Li₂ScZrPd₂ in P4mm by DFT (r2SCAN) → volume 17.7 Å³ per atom
NaLu₂CuSe₄ in R3m, (112̄0) surface by r2SCAN+rVV10 → surface energy 0.86 J/m²
YAuTe2 in Cm by HSE06 with spin-orbit coupling → excess of the least direct gap over the band gap by HSE06 with spin-orbit coupling 0.23 eV, narrowing of HSE06's band gap by spin-orbit coupling 0.14 eV
Na₄CuSc₂In₃ZrS₁₂ in P2/m by hybrid DFT (HSE06) → calculated band gap 1.51 eV
vanadium(V) oxide in P1 by r2SCAN+rVV10 → bulk modulus 100 GPa [expt.: V2O5 (Pmmn): bulk modulus 50 GPa]
Th₄N₅ in R3m, spin-paired calculation by r2SCAN+D4 → volume 17.3 Å³ per atom
ThMnCo4 in F-43m by DFT (r2SCAN) → net moment 1.54 μB per atom
chalcopyrite lithium indium selenide by HSE06+D3 → volume 24.7 Å³ per atom
anatase hafnia by DFT (r2SCAN) → bulk modulus 195 GPa [expt.: HfO2 (PbCl2 type, Pnma): bulk modulus 340 GPa]
scandium aluminate perovskite by r2SCAN0 → calculated least direct gap 7.97 eV, density 4.37 g/cm³, energy above competing phases 15 meV/atom [expt.: density 4.28 g/cm³ (perovskite)]
Tl₂SrTe₂ in R3̄m by optB86b-vdW → energy of formation -0.86 eV per atom
MgScHfN₃ in P3₁12 by DFT (r2SCAN) → shear modulus 160 GPa, Young's modulus 382 GPa
Al2(AsO4)(PO4) in P3221 by DFT (r2SCAN) → shear modulus 30 GPa, Young's modulus 70 GPa
Fe3CoSi4 in R3 by DFT (r2SCAN) → density 6.52 g/cm³, energy above competing phases -2 meV/atom, cohesive energy 5.01 eV/atom, states at Fermi level 0.40 per eV per atom
InVTe₂O₈ in P2₁/c by hybrid DFT (HSE06) → calculated least direct gap 4.11 eV
BaLaSb in P4/nmm by r2SCAN+rVV10 → energy of formation -1.06 eV per atom
Ba2InAlO5 in I4/mmm by hybrid DFT (HSE06) → calculated least direct gap 4.41 eV, density 5.97 g/cm³, energy above competing phases 26 meV/atom
Sc₂B₃C in Cmcm, (010) surface by DFT (r2SCAN) → surface energy 1.89 J/m²
Ni2SnO4 in Fd-3m by r2SCAN+U+rVV10 → energy of formation -1.48 eV per atom
Ba₅O₄Te in Cmcm by DFT (r2SCAN) → energy of formation -2.52 eV per atom
Hf9Zr12N22 in P-3m1 by DFT (r2SCAN) → density 9.60 g/cm³, energy above competing phases 48 meV/atom, cohesive energy 7.27 eV/atom, states at Fermi level 0.14 per eV per atom
Nb₇Ir₂B₁₀ in Cmmm by DFT (r2SCAN) → shear modulus 154 GPa, Young's modulus 393 GPa
pucherite (BVO) by DFT (r2SCAN) → calculated band gap 2.79 eV
Cu₂WO₄ in I4̄2d by r2SCAN+U+rVV10 → calculated band gap 0.98 eV [expt.: Cu2WO4 (P1): band gap 1.97 eV (powder, diffuse reflectance)]
Cu₇GaAl₆O₁₄ in R3̄ by HSEsol → volume 9.9 Å³ per atom
Li₂TiN₂ in Pmma, neutral N-site vacancy by r2SCAN with the RPA's correction → energy of a vacancy of N with the RPA's correction 3.97 eV
KNa₅Si₄B₁₂ in P3m1 by r2SCAN+rVV10 → energy of formation -0.10 eV per atom
CsMoTcO₇ in Pnnm, (100) surface by r2SCAN+U+rVV10 → surface energy 0.22 J/m²
Ba₄Mn₄MoO₃(PO₄)(P₂O₇)₃ in P1 by r2SCAN+U → shear modulus 25 GPa, Young's modulus 66 GPa
Zr4ON3 in Pm-3m by DFT (PBEsol) → net moment 0.00 μB per atom
MnAg3In2 in P-3m1, (11-20) surface by DFT (r2SCAN) → work function 4.32 eV
Ni₄Zn₃Sn in C2/m, (001) surface, slab: large by DFT (r2SCAN) → adsorption energy of H by r2SCAN -0.34 eV, adsorption energy of O by r2SCAN 0.76 eV, adsorption energy of H less that of O by r2SCAN -1.11 eV